Simulation summary

compound & symmetry & system & method & remark & ionization energy [eV] & expt. \\
\hline
(11$\bar{2}$0)-oriented trigonal Si$_3$Ge$_2$Sn surface & P3m1 & slab thickness 6.0 Å, H-passivated & DFT-PBE & - & 4.71 & - \\
(010)-oriented monoclinic SnGeSiN$_4$ surface & P2$_1$/m & 7.8-Å-thick slab & DFT-PBE & - & 5.44 & - \\
(010)-oriented orthorhombic ordered Ge$_{0.75}$Si$_{0.25}$ surface & Imm2 & slab thickness 19.6 Å, H-passivated & DFT-PBE & - & 4.16 & - \\
MoTe$_2$ & - & 2D sheet & DFT-HSE06 & - & 5.23 & - \\
LaYO3 & P3m1 & (11-20) surface, 5.7 Å film & PBE0@PBE & - & 5.41 & - \\
(001)-oriented trirutile-type MgTa$_2$O$_6$ surface & - & 4.6-Å-thick slab & DFT-PBEsol & - & 7.43 & - \\
rhombohedral ordered In$_{0.5}$Ga$_{0.5}$S & R3m & 2D sheet, layer count 4 & rev-vdW-DF2 & doubtful & 5.36 & - \\
Li2CaSiO4 & I-42m & (100) surface, 12.6 Å film & BLYP+D3(BJ) & - & 6.63 & - \\
monoclinic ordered MgI$_{1.25}$Br$_{0.75}$ & Cm & 2D sheet, layer number N = 1 & rSCAN & - & 6.80 & - \\
Sb2Se3 & Pnma & sheet, 2 layers & r²SCAN+D3(BJ) & - & 5.13 & Sb2Se3 (orthorhombic, Pbnm setting, Pnma): ionisation energy 5.13 eV ((100) face, XPS valence band edge and secondary electron cut-off) \\
zinc-blende CdSe & F-43m & (110) surface, 8.8 Å film & HSEsol & - & 6.38 & CdSe (phase not stated): ionisation energy 6.62 eV (single crystal, (110) face, 1x1 surface) \\
(100)-oriented tetragonal Mg$_3$SSe$_2$ surface & I$\bar{4}$m2 & 4.1-Å-thick slab & DFT-PBEsol & - & 6.16 & - \\
InGaSSe & R3m & sheet, 3 layers & PBE+D3(BJ) & doubtful & 5.69 & - \\
(11$\bar{2}$0)-oriented wurtzite AlP surface & - & 7.7-Å-thick slab & r²SCAN+D3(BJ) & - & 6.15 & - \\
Sr$_2$MgH$_6$ & - & (10$\bar{1}$0) slab, ca. 9 Å thick, in the ordered crystal's own setting & DFT-PBE & - & 2.83 & - \\
(11$\bar{2}$0)-oriented rhombohedral ZnHgSSe surface & R3m & 6.1-Å-thick slab & DFT-PBEsol & - & 5.66 & - \\